When the (210) surface of Pt2Al [Fm-3m] is calculated with PBE, the γ_surf is 1.59 J/m^2.

We ran r2SCAN+rVV10 on monoclinic Pd2Pt7Sb2Te6 [Cm, monoclinic] and found that its calculated bandgap is 0.00 eV.

When orthorhombic TbNi2B6 [Cmmm, orthorhombic] is calculated with PBEsol, the mean atomic volume is 8.9 Å^3/atom.

We ran r²SCAN on the (11-20) surface of ScAl3SiC4 [P3m1] and found that its γ_surf is 2.45 J/m^2.

As measured, YSF (P63/mmc) has a volume of 19.88 Å³/atom (diffraction). We ran r²SCAN on hexagonal YSF [P63/mmc, hexagonal] and found that its mean atomic volume is 19.8 Å^3/atom.

When the −1% strained F–Si(NH)–O–Si–H surface dimer is calculated with PBE, the sum of the strain and steric energies is 0.83 eV per dimer and the ionization potential (IP) is 5.40 eV.

Experiment gives BaBiO3 (Fm-3m) a volume of 16.90 Å³/atom (diffraction). We ran r²SCAN on cubic BaBiO3 [Fm-3m, cubic] and found that its mean atomic volume is 16.7 Å^3/atom.

We ran r²SCAN on the B2 ScPt (110) surface [Pm-3m, cubic] and found that its work function Φ is 3.65 eV.

When the orthorhombic Si2N3H (010) surface [Cmc21, orthorhombic] is calculated with r2SCAN+rVV10, the γ_surf is 2.14 J/m^2.

We ran PBEsol on AlN: AlN with 1 C and 2 O added, and 2 N removed, structure 9576e8 and found that its total energy change from the initial state is -1.51 eV.

When tetragonal ZrTiSi [I4/mmm, tetragonal] is calculated with r2SCAN+rVV10, the formation energy is -0.84 eV atom⁻¹.

When monoclinic BiGa2Al(BO3)4 [C2, monoclinic] is calculated with r²SCAN, the formation energy is -2.40 eV atom⁻¹.